Relaxed structures from a DFT study of interstitial C in BeO (P63mc)

They can include metastable forms and reference structures, such as a clean host or a free molecule. Learned potentials proposed many of the starting structures, and made any amorphous part.

A periodic cell (Be52CO52, charge -1, net moment 1 μB), relaxed in DD-RSH-CAM with forces of up to 0.22 eV/Å left:
105
Lattice="6.7271 6.991 0 -2.6908 9.3213 0 4.0363 2.3303 8.741" pbc="T T T"
Be 5.371 6.218 0.021
Be 4.054 8.55 0.016
Be -1.339 8.555 0.022
Be 1.356 8.55 0.007
Be -0.023 10.867 0.022
Be 2.694 10.873 0.01
Be 1.335 13.201 0.011
Be 4.028 13.223 0.019
O 0.014 2.147 1.124
O 1.404 3.989 1.644
O 5.332 10.989 1.641
O 4.017 3.842 1.662
O 5.303 6.109 1.664
O 0.016 6.208 1.656
O 2.696 6.236 1.661
O -1.277 8.438 1.664
O 1.35 8.54 1.665
O 4.007 8.542 1.668
O 0.035 10.843 1.673
O 2.703 10.868 1.66
O 4.017 13.22 1.665
C 6.729 8.168 2.055
Be 6.73 10.327 2.101
Be 2.672 3.08 2.188
Be 4.001 5.38 2.189
Be 1.372 5.474 2.187
Be 0.028 7.724 2.198
Be 2.681 7.78 2.19
Be 1.373 10.095 2.195
Be 4.058 10.099 2.189
Be 2.687 12.422 2.188
Be 5.359 12.479 2.192
Be 4.027 14.773 2.193
Be 5.21 7.622 2.315
Be -1.174 9.942 2.333
O 2.681 3.076 3.845
O 1.342 5.432 3.839
O 4.01 5.396 3.849
O 2.667 7.77 3.845
O 4.048 10.089 3.844
O 6.726 10.131 3.774
O 2.692 12.418 3.842
O 5.38 12.433 3.847
O 4.041 14.753 3.85
O 0.019 7.73 3.861
Be 6.731 8.463 3.862
O 1.377 10.087 3.851
O 5.249 7.681 3.953
O 5.515 16.987 3.971
Be 1.336 3.864 4.361
Be 4.021 3.859 4.369
Be 2.672 6.214 4.357
Be 5.37 6.178 4.404
Be 1.341 8.536 4.389
Be 4.008 8.533 4.421
Be 0.032 10.849 4.428
Be 2.707 10.863 4.376
Be 5.392 10.86 4.369
Be 4.038 13.202 4.374
Be 6.732 13.188 4.386
Be 5.405 15.488 4.439
O 4.033 3.884 6.014
O 2.661 6.239 5.98
O 5.409 6.205 6.01
O 1.335 8.551 6.041
O 2.697 10.868 6.023
O 5.386 10.873 6.023
O 8.071 10.875 6.008
O 4.04 13.196 6.021
O 6.727 13.197 6.038
O 6.737 8.548 6.098
O 9.438 8.545 6.055
O 4.018 8.555 6.053
O 5.384 15.501 6.071
Be 2.674 3.098 6.545
Be 4.032 5.5 6.461
Be 5.418 7.79 6.536
Be 6.733 10.064 6.55
Be 2.702 12.417 6.538
Be 2.682 7.782 6.565
Be 8.046 7.776 6.555
Be 1.347 10.104 6.583
Be 4.044 10.1 6.567
Be 5.384 12.419 6.564
Be 8.072 12.422 6.55
Be 4.034 14.747 6.574
Be 6.726 14.752 6.583
O 4.024 5.598 8.008
O 6.713 5.43 8.22
O 2.674 7.808 8.207
O 5.386 7.799 8.209
O 8.074 7.757 8.226
O 4.047 10.112 8.21
O 6.736 10.119 8.223
O 9.408 10.103 8.174
O 2.696 12.428 8.165
O 5.383 12.432 8.216
O 8.079 12.437 8.206
O 6.727 14.757 8.228
O 8.074 17.102 8.231
Be 4.031 4.013 8.459
Be 5.375 6.25 8.706
Be 4.042 8.559 8.738
Be 6.733 8.559 8.731
Be 9.416 13.244 8.708

A periodic cell (Be52CO52, charge -2), relaxed in DD-RSH-CAM with forces of up to 0.26 eV/Å left:
105
Lattice="6.7271 6.991 0 -2.6908 9.3213 0 4.0363 2.3303 8.741" pbc="T T T"
Be -0.019 1.566 0.047
Be 2.672 6.233 0.046
Be 1.348 8.549 0.025
Be 4.026 8.56 0.014
Be 2.679 10.88 0.027
Be 1.351 13.192 0.039
Be -0.006 6.237 0.056
Be 0.009 10.883 0.053
Be 5.364 10.882 0.065
O 5.381 6.221 1.642
O -1.303 8.575 1.594
O 4.039 13.17 1.595
O 4.051 3.889 1.681
O -0.024 6.237 1.699
O 2.688 6.239 1.68
O 6.732 8.54 1.683
O 1.354 8.551 1.681
O 4.027 8.566 1.661
O 0.002 10.865 1.707
O 2.679 10.884 1.684
O 5.361 10.889 1.706
O 1.344 3.893 1.831
Be 4.108 14.728 2.042
Be 2.658 3.131 2.206
Be 1.335 5.41 2.205
Be 4.003 5.431 2.166
Be 0.005 7.778 2.211
Be 2.693 7.774 2.216
Be 5.38 7.805 2.166
Be -1.345 10.102 2.204
Be 1.34 10.107 2.223
Be 4.03 10.116 2.22
Be 6.757 10.124 2.206
Be 2.692 12.445 2.201
Be 5.376 12.434 2.219
O 4.218 14.673 3.556
O 3.994 5.441 3.773
O 5.367 7.8 3.78
O 2.7 3.103 3.884
O 1.336 5.459 3.875
O 0.03 7.781 3.857
O 2.697 7.782 3.863
O 8.064 7.765 3.855
O 1.347 10.11 3.871
O 4.024 10.12 3.858
O 6.708 10.09 3.88
O 5.392 12.418 3.861
O 2.695 12.456 3.852
Be 5.455 6.175 3.989
Be 1.338 3.889 4.371
Be 4.035 3.921 4.403
Be 2.684 6.219 4.403
Be 6.705 8.536 4.401
Be 1.354 8.552 4.405
Be 4.039 8.557 4.403
Be -0.011 10.884 4.401
Be 2.687 10.907 4.4
Be 5.383 10.881 4.399
Be 6.727 13.211 4.394
Be 4.04 13.255 4.383
Be 5.364 15.521 4.366
O 5.899 5.856 5.311
O 3.985 3.879 6.042
O 2.563 6.218 6.038
O 9.4 8.545 6.048
O 1.36 8.559 6.046
O 6.732 8.591 6.04
O 3.985 8.673 6.029
O 2.66 10.921 6.043
O 8.055 10.886 6.047
O 6.696 13.21 6.048
O 5.466 15.542 6.044
O 5.385 10.882 6.051
O 4.075 13.123 6.061
C 5.214 6.315 6.438
Be 4.052 14.758 6.521
Be 2.673 3.105 6.565
Be 8.039 7.747 6.574
Be 2.73 7.761 6.566
Be 1.337 10.111 6.566
Be 6.728 10.109 6.57
Be 4.008 10.158 6.572
Be 5.374 12.418 6.594
Be 8.02 12.44 6.575
Be 2.679 12.491 6.575
Be 6.744 14.768 6.577
Be 3.874 5.422 6.68
Be 5.335 7.92 6.661
Be 5.435 6.184 8.074
O 2.706 7.772 8.223
O 8.056 7.765 8.233
O 4.027 10.136 8.224
O 6.732 10.12 8.232
O 9.395 10.087 8.227
O 8.04 12.439 8.242
O 2.679 12.462 8.226
O 6.749 14.755 8.225
O 8.069 17.099 8.217
O 3.904 5.389 8.332
O 6.838 5.374 8.326
O 5.364 7.906 8.32
O 5.388 12.413 8.254
Be 9.395 8.546 8.737
Be 2.701 10.916 8.722
Be 8.085 15.518 8.719

A periodic cell (Be52CO52, net moment 2 μB), relaxed in DD-RSH-CAM with forces of up to 0.40 eV/Å left:
105
Lattice="6.7271 6.991 0 -2.6908 9.3213 0 4.0363 2.3303 8.741" pbc="T T T"
Be 5.374 6.217 0.007
Be -1.342 8.549 0.013
Be 4.05 8.549 0.004
Be -0.014 10.867 0.012
Be 2.692 10.875 0.006
Be 1.339 13.199 0.002
Be 4.028 13.221 0.011
O 6.723 9.115 1.183
O 1.389 3.975 1.638
O 0.018 6.2 1.646
O 5.34 10.979 1.64
O 4.013 3.839 1.654
O 5.302 6.107 1.664
O 2.696 6.23 1.651
O -1.272 8.432 1.668
O 1.358 8.536 1.657
O 4.035 8.525 1.672
O 0.008 10.831 1.678
O 2.7 10.864 1.657
O 4.016 13.217 1.659
C 6.733 8.156 1.992
Be 2.674 3.083 2.191
Be 3.991 5.368 2.188
Be 1.372 5.472 2.184
Be 0.043 7.708 2.195
Be 2.68 7.774 2.19
Be 1.378 10.09 2.193
Be 4.052 10.102 2.191
Be 6.726 10.36 2.156
Be 2.685 12.419 2.186
Be 5.357 12.479 2.187
Be 4.028 14.752 2.196
Be 5.171 7.563 2.338
Be -1.137 9.882 2.348
O 2.683 3.083 3.844
O 1.343 5.436 3.835
O 4.015 5.404 3.845
O 2.675 7.768 3.84
O 1.37 10.088 3.846
O 4.045 10.093 3.842
O 6.725 10.123 3.797
O 2.693 12.419 3.839
O 5.379 12.437 3.841
O 4.038 14.754 3.848
O 0.017 7.74 3.854
O 5.284 7.702 3.939
O 8.173 7.688 3.953
Be 6.731 8.507 4.274
Be 1.347 3.881 4.363
Be 4.028 3.863 4.367
Be 2.675 6.215 4.36
Be 5.372 6.174 4.402
Be 1.343 8.538 4.386
Be 4.004 8.542 4.41
Be 0.037 10.858 4.415
Be 2.702 10.867 4.375
Be 5.38 10.878 4.371
Be 4.036 13.201 4.375
Be 6.731 13.193 4.383
Be 5.4 15.485 4.431
O 4.035 3.888 6.017
O 2.667 6.239 5.986
O 5.403 6.215 6.011
O 9.429 8.547 6.045
O 1.335 8.555 6.034
O 4.023 8.557 6.04
O 6.734 8.551 5.988
O 2.695 10.874 6.023
O 5.387 10.873 6.019
O 8.07 10.875 6.007
O 4.04 13.199 6.022
O 6.728 13.199 6.033
O 5.383 15.512 6.06
Be 2.677 3.103 6.537
Be 4.03 5.497 6.47
Be 5.395 7.785 6.532
Be 8.065 7.767 6.55
Be 6.731 10.09 6.545
Be 2.704 12.42 6.534
Be 8.073 12.428 6.549
Be 2.68 7.786 6.556
Be 1.348 10.106 6.574
Be 4.04 10.104 6.563
Be 5.384 12.424 6.56
Be 4.034 14.746 6.568
Be 6.729 14.753 6.575
O 4.03 5.579 8.036
O 6.718 5.431 8.217
O 2.679 7.807 8.2
O 5.394 7.802 8.187
O 8.069 7.766 8.205
O 4.042 10.114 8.205
O 6.737 10.11 8.205
O 9.416 10.111 8.176
O 2.689 12.438 8.176
O 5.381 12.431 8.213
O 8.079 12.436 8.207
O 6.727 14.758 8.22
O 8.071 17.103 8.225
Be 4.034 4.003 8.44
Be 5.387 6.259 8.697
Be 4.042 8.562 8.728
Be 6.734 8.558 8.73
Be 5.388 10.879 8.74
Be 9.41 13.255 8.702

A periodic cell (Be52CO52), relaxed in DD-RSH-CAM with forces of up to 0.11 eV/Å left:
105
Lattice="6.7271 6.991 0 -2.6908 9.3213 0 4.0363 2.3303 8.741" pbc="T T T"
Be 5.372 6.211 0.003
Be -1.338 8.544 0.007
Be 1.352 8.551 0
Be 4.054 8.551 0.009
Be -0.016 10.867 0.017
Be 2.692 10.875 0.005
Be 1.337 13.196 0.004
Be 4.029 13.219 0.011
O 6.729 9.098 1.172
O 1.388 3.979 1.642
O 0.017 6.207 1.647
O 5.346 10.978 1.644
O 4.016 3.844 1.654
O 5.314 6.111 1.657
O 2.698 6.231 1.654
O -1.289 8.443 1.66
O 1.35 8.538 1.655
O 4.02 8.532 1.669
O 0.022 10.84 1.677
O 2.702 10.865 1.656
O 4.017 13.212 1.659
C 6.729 8.111 1.967
Be 6.729 10.359 2.149
Be 2.678 3.084 2.187
Be 4.001 5.376 2.186
Be 1.371 5.478 2.183
Be 0.03 7.72 2.19
Be 2.678 7.778 2.188
Be 1.376 10.091 2.191
Be 4.051 10.099 2.188
Be 2.686 12.417 2.186
Be 5.36 12.479 2.187
Be 4.028 14.744 2.195
Be 5.187 7.589 2.33
Be -1.152 9.914 2.345
O 2.685 3.086 3.841
O 1.341 5.431 3.834
O 4.019 5.412 3.844
O 2.677 7.769 3.841
O 1.365 10.09 3.847
O 4.045 10.093 3.841
O 6.728 10.082 3.784
O 2.691 12.421 3.839
O 5.383 12.43 3.841
O 4.039 14.752 3.847
O 0.013 7.745 3.852
O 5.303 7.719 3.947
O 8.152 7.707 3.963
Be 1.348 3.873 4.358
Be 4.028 3.867 4.366
Be 2.674 6.217 4.358
Be 5.377 6.182 4.399
Be 1.343 8.539 4.384
Be 4.007 8.543 4.411
Be 6.729 8.502 4.366
Be 0.033 10.861 4.416
Be 2.701 10.868 4.371
Be 5.381 10.868 4.365
Be 4.037 13.199 4.372
Be 6.731 13.194 4.381
Be 5.397 15.492 4.427
O 4.033 3.888 6.017
O 2.666 6.237 5.983
O 5.404 6.213 6.01
O 9.432 8.545 6.046
O 1.337 8.552 6.033
O 4.022 8.555 6.043
O 6.733 8.551 6.017
O 2.696 10.871 6.019
O 5.388 10.873 6.015
O 8.068 10.876 6.004
O 4.04 13.199 6.018
O 6.727 13.2 6.032
O 5.383 15.511 6.059
Be 2.675 3.101 6.536
Be 4.029 5.498 6.467
Be 5.386 7.778 6.544
Be 2.705 12.418 6.53
Be 8.072 12.43 6.547
Be 2.679 7.783 6.558
Be 8.074 7.761 6.559
Be 1.351 10.102 6.573
Be 4.041 10.103 6.561
Be 6.731 10.1 6.554
Be 5.384 12.425 6.56
Be 4.035 14.746 6.569
Be 6.73 14.752 6.575
O 4.029 5.577 8.033
O 6.715 5.431 8.217
O 2.678 7.803 8.201
O 5.394 7.8 8.192
O 8.066 7.764 8.207
O 4.045 10.111 8.203
O 6.738 10.11 8.207
O 9.414 10.106 8.172
O 2.691 12.432 8.169
O 5.381 12.432 8.212
O 8.08 12.437 8.205
O 6.727 14.758 8.22
O 8.072 17.1 8.222
Be 4.034 4.006 8.427
Be 5.384 6.253 8.701
Be 4.04 8.561 8.732
Be 6.733 8.56 8.737
Be 9.411 13.249 8.704

A periodic cell (Be52CO52, charge +3, atomic moments summing to 0.7 μB), relaxed in r2SCAN with forces of up to 0.13 eV/Å left:
105
Lattice="6.7271 6.991 0 -2.6908 9.3213 0 4.0363 2.3303 8.741" pbc="T T T"
Be -0.03 1.562 0.022
Be 1.308 3.903 0.006
Be 0.015 6.187 0.025
Be 2.691 6.211 0.015
Be 5.371 6.227 0.011
Be 4.039 8.535 0.017
Be -1.347 8.557 0.015
Be 5.384 10.872 0.012
Be 1.258 10.047 1.383
Be 2.695 12.529 1.37
O 4.001 3.916 1.568
O 1.346 8.52 1.615
O -0.046 10.893 1.583
O 4.06 13.22 1.605
O 1.335 3.893 1.657
O -0.008 6.209 1.672
O 2.687 6.223 1.668
O 5.375 6.211 1.653
O 6.717 8.548 1.665
O -1.345 8.55 1.661
O 4.024 8.567 1.67
O 5.354 10.876 1.67
O 2.598 10.93 1.941
Be 2.672 3.124 2.173
Be 1.341 5.443 2.196
Be 4.034 5.449 2.182
Be -0.012 7.764 2.181
Be 2.699 7.766 2.19
Be 5.389 7.755 2.19
Be -1.362 10.097 2.185
Be 6.735 10.096 2.192
Be 5.386 12.423 2.189
Be 4.029 14.771 2.178
Be 4.138 10.038 2.27
C 1.949 11.312 3.103
O 2.65 3.132 3.845
O 4.04 5.408 3.834
O 5.394 7.741 3.837
O 2.703 7.772 3.843
O 8.094 7.772 3.839
O 6.73 10.095 3.845
O 4.037 14.728 3.833
O 1.332 5.453 3.871
O 0.021 7.783 3.858
O 4.095 10.062 3.905
O 1.469 10.283 3.892
O 2.6 12.237 3.896
O 5.386 12.425 3.866
Be 1.316 3.896 4.377
Be 3.932 3.928 4.433
Be 2.702 6.204 4.368
Be 5.38 6.199 4.371
Be 1.377 8.441 4.384
Be 4.08 8.486 4.404
Be 6.72 8.537 4.373
Be -0.088 10.941 4.425
Be 5.436 10.857 4.404
Be 4.122 13.239 4.376
Be 6.736 13.209 4.363
Be 5.382 15.553 4.36
Be 2.914 10.738 4.675
O 4.028 3.884 6.036
O 2.7 6.216 6.014
O 5.378 6.211 6.013
O 4.046 8.533 6.038
O 6.728 8.546 6.013
O 1.347 8.562 6.011
O 9.42 8.553 6.03
O 8.073 10.872 6.024
O 4.016 13.188 6.006
O 5.379 15.545 6.021
O 5.385 10.871 6.06
O 2.728 10.85 6.158
O 6.704 13.219 6.175
Be 5.312 12.388 6.509
Be 8.152 12.385 6.526
Be 4.012 14.776 6.524
Be 6.718 14.842 6.491
Be 2.684 3.11 6.588
Be 4.045 5.447 6.573
Be 2.72 7.755 6.558
Be 5.395 7.758 6.566
Be 8.057 7.793 6.552
Be 4.073 10.045 6.641
Be 1.33 10.113 6.593
Be 6.747 10.081 6.563
Be 2.661 12.438 6.591
Be 6.75 13.192 8.101
O 4.022 5.44 8.218
O 6.692 5.454 8.159
O 2.707 7.756 8.197
O 5.388 7.768 8.217
O 8.065 7.788 8.186
O 4.039 10.072 8.243
O 6.745 10.085 8.206
O 9.408 10.102 8.222
O 2.665 12.438 8.207
O 8.084 12.418 8.197
O 8.069 17.103 8.211
O 5.376 12.428 8.339
O 6.731 14.763 8.329
Be 5.397 10.738 8.709
Be 3.911 13.281 8.691
Be 5.26 15.608 8.67
Be 8.196 15.598 8.697

A periodic cell (Be52CO52, charge +1, atomic moments summing to 0.8 μB), relaxed in r2SCAN:
105
Lattice="6.7271 6.991 0 -2.6908 9.3213 0 4.0363 2.3303 8.741" pbc="T T T"
Be -0.003 1.554 0.007
Be 0.006 6.211 0.009
Be 5.375 6.218 0
Be -1.345 8.542 0.012
Be 1.35 8.54 0.023
Be 0.001 10.88 0.002
O 3.941 3.945 1.508
O 1.312 3.895 1.642
O 2.671 6.238 1.639
O 4.036 8.539 1.646
O 2.687 10.879 1.624
O 4.033 13.206 1.623
O -0.005 6.22 1.652
O 5.376 6.207 1.653
O -1.35 8.545 1.66
O 6.725 8.545 1.652
O 1.342 8.558 1.667
O 0.001 10.887 1.657
O 5.37 10.876 1.654
Be 2.615 12.473 1.776
Be 2.647 3.125 2.144
Be 4.005 5.47 2.145
Be 1.338 5.447 2.176
Be -0.002 7.772 2.186
Be 2.684 7.778 2.182
Be 5.385 7.761 2.181
Be -1.346 10.101 2.185
Be 1.346 10.107 2.191
Be 4.04 10.084 2.169
Be 6.713 10.098 2.183
Be 5.393 12.427 2.171
Be 4.035 14.755 2.186
O 2.263 12.672 3.416
O 2.609 3.126 3.827
O 1.361 5.443 3.835
O 3.988 5.498 3.827
O 5.403 7.735 3.834
O 0.004 7.766 3.846
O 2.683 7.782 3.842
O 8.087 7.773 3.837
O 4.083 10.009 3.834
O 6.713 10.089 3.836
O 5.478 12.423 3.836
O 1.363 10.09 3.861
O 4.066 14.746 3.857
C 3.09 12.192 4.156
Be 1.286 3.886 4.37
Be 3.755 4.046 4.406
Be 5.39 6.2 4.375
Be 2.669 6.261 4.373
Be 1.328 8.529 4.38
Be 4.074 8.474 4.374
Be 6.731 8.538 4.369
Be 0.002 10.885 4.376
Be 5.399 10.852 4.385
Be 6.794 13.209 4.377
Be 5.404 15.569 4.375
Be 2.746 10.536 4.542
Be 4.354 13.322 4.533
O 4.05 3.876 5.982
O 2.696 6.212 6.021
O 5.383 6.207 6.018
O 1.343 8.535 6.034
O 4.047 8.529 6.026
O 6.726 8.547 6.014
O 9.427 8.55 6.019
O 5.38 10.872 6.031
O 8.074 10.875 6.02
O 6.741 13.204 6.031
O 5.389 15.545 6.027
O 2.696 10.805 6.12
O 4.095 13.232 6.109
Be 8.072 7.787 6.541
Be 2.684 3.097 6.565
Be 4.044 5.448 6.566
Be 2.698 7.761 6.563
Be 5.39 7.762 6.558
Be 1.321 10.078 6.598
Be 4.069 10.066 6.613
Be 6.731 10.094 6.562
Be 2.711 12.414 6.59
Be 5.417 12.409 6.602
Be 8.085 12.424 6.559
Be 4.035 14.788 6.582
Be 6.729 14.756 6.561
O 4.03 5.432 8.202
O 6.701 5.442 8.196
O 2.696 7.766 8.205
O 5.381 7.769 8.204
O 8.066 7.8 8.172
O 4.047 10.092 8.237
O 6.725 10.105 8.206
O 9.423 10.1 8.202
O 2.69 12.428 8.214
O 5.386 12.418 8.223
O 8.078 12.423 8.201
O 6.719 14.761 8.222
O 8.063 17.088 8.223
Be 5.365 6.221 8.738
Be 6.718 8.558 8.731
Be 8.074 10.87 8.739
Be 6.733 13.175 8.713
Be 9.416 13.203 8.74
Be 8.097 15.545 8.712
Be 5.324 15.578 8.654

A periodic cell (Be52CO52, charge -1, atomic moments summing to 0.7 μB), relaxed in r2SCAN:
105
Lattice="6.7271 6.991 0 -2.6908 9.3213 0 4.0363 2.3303 8.741" pbc="T T T"
Be 1.344 8.554 0.013
Be 4.028 8.555 0.013
Be -0.017 10.892 0
Be 2.671 10.876 0.014
Be -0.031 1.534 0.051
Be -0.025 6.26 0.058
Be 2.695 6.25 0.054
Be 5.332 10.879 0.066
O 4.028 3.879 1.637
O 5.385 6.206 1.644
O -1.315 8.565 1.605
O 4.034 13.175 1.606
O 1.339 3.885 1.708
O -0.026 6.233 1.688
O 2.703 6.232 1.682
O 1.355 8.549 1.663
O 6.727 8.522 1.679
O 4.035 8.555 1.66
O -0.004 10.88 1.652
O 2.679 10.878 1.664
O 5.356 10.882 1.696
Be 4.093 14.727 2.075
Be 2.655 3.126 2.175
Be 1.34 5.409 2.172
Be 4.019 5.424 2.171
Be 0.01 7.777 2.195
Be 2.699 7.77 2.212
Be 5.379 7.781 2.179
Be -1.343 10.099 2.188
Be 1.338 10.106 2.193
Be 4.028 10.103 2.211
Be 6.75 10.109 2.177
Be 2.681 12.434 2.177
Be 5.377 12.425 2.204
O 4.184 14.679 3.628
O 2.699 3.101 3.85
O 1.349 5.432 3.844
O 4.031 5.428 3.797
O 0.042 7.764 3.838
O 5.379 7.771 3.804
O 8.08 7.756 3.84
O 1.347 10.1 3.846
O 4.031 10.105 3.849
O 2.695 12.439 3.832
O 5.401 12.402 3.841
O 2.706 7.769 3.857
O 6.726 10.077 3.854
Be 5.486 6.15 4.083
Be 4.061 13.196 4.342
Be 5.41 15.518 4.342
Be 1.345 3.876 4.363
Be 4.04 3.903 4.387
Be 2.695 6.205 4.386
Be 1.366 8.545 4.386
Be 4.047 8.545 4.396
Be 6.718 8.521 4.388
Be -0.001 10.878 4.379
Be 2.688 10.889 4.377
Be 5.394 10.86 4.377
Be 6.742 13.194 4.369
O 5.892 5.911 5.489
O 3.998 3.872 6.037
O 2.566 6.211 6.029
O 9.409 8.536 6.03
O 1.374 8.554 6.031
O 6.737 8.566 6.04
O 3.989 8.664 6.031
O 2.666 10.913 6.025
O 5.398 10.86 6.034
O 8.066 10.872 6.032
O 4.098 13.101 6.015
O 6.71 13.195 6.026
O 5.507 15.522 6.013
C 5.051 6.405 6.447
Be 4.228 14.646 6.482
Be 2.675 3.086 6.56
Be 8.062 7.747 6.556
Be 2.719 7.764 6.561
Be 1.344 10.104 6.556
Be 6.743 10.099 6.565
Be 4.008 10.158 6.563
Be 5.401 12.386 6.569
Be 8.02 12.424 6.567
Be 2.68 12.464 6.553
Be 6.786 14.751 6.56
Be 3.819 5.367 6.701
Be 5.345 7.988 6.7
O 6.754 5.421 8.151
O 2.701 7.765 8.218
O 8.056 7.763 8.213
O 4.021 10.14 8.215
O 6.733 10.122 8.222
O 9.393 10.075 8.219
O 5.373 12.428 8.224
O 8.033 12.433 8.228
O 2.672 12.457 8.205
O 6.73 14.753 8.208
O 8.067 17.092 8.208
O 3.885 5.369 8.348
Be 5.307 6.255 8.274
O 5.369 7.929 8.347
Be 9.4 8.534 8.738
Be 2.692 10.908 8.722
Be 5.364 15.533 8.732
Be 8.074 15.521 8.721
